Simulation summary

LiMoO<sub>2</sub>(PO<sub>4</sub>) (Fddd, orthorhombic) was studied in DFT (r2SCAN), where its V/N equals 14.2 A^3/atom. In the lab, LiMoO2(PO4) (P21/c) shows a volume of 12.47 Å³/atom (293 K, diffraction).

Within DFT (r2SCAN), CsRbBa<sub>2</sub>F<sub>6</sub> (Cmcm, orthorhombic) is found to have a V/N of 21.3 A^3/atom.

Mg<sub>2</sub>Rh (I4/mmm, tetragonal) was studied in DFT (r2SCAN), where its V/N equals 16.9 A^3/atom.

Within DFT (r2SCAN), CaCu5-type LaCu<sub>5</sub> is found to have a V/N of 15.5 A^3/atom.

Al2Cu3Nd (Cmmm) was studied in DFT (r2SCAN), where its V/N equals 16.3 A^3/atom.

RbNi<sub>3</sub>S<sub>3</sub> (Fmmm, orthorhombic) was studied in DFT-PBE, where its V/N equals 21.1 A^3/atom.

Within DFT (r2SCAN), CeFe2Ge2 (I4/mmm) is found to have a V/N of 17.6 A^3/atom.

Within HSE06+D3, AlSiAsSe (P-3m1) is found to have a V/N of 22.6 A^3/atom.

Within DFT (r2SCAN), TaGa<sub>3</sub> (I4/mmm, tetragonal) is found to have a V/N of 15.6 A^3/atom. Experiment gives TaGa3 (I4/mmm) a volume of 16.05 Å³/atom (diffraction).

Within DFT (r2SCAN), K<sub>4</sub>O(SO<sub>4</sub>) (I-4, tetragonal) is found to have a V/N of 19.6 A^3/atom.

SrHI (strontium hydride iodide) (P4/nmm, tetragonal) was studied in vdW-DF-cx, where its V/N equals 25.0 A^3/atom. Experiment gives it a volume of 26.91 Å³/atom (diffraction).

LaIrSb (Pnma) was studied in DFT (r2SCAN), where its V/N equals 23.4 A^3/atom.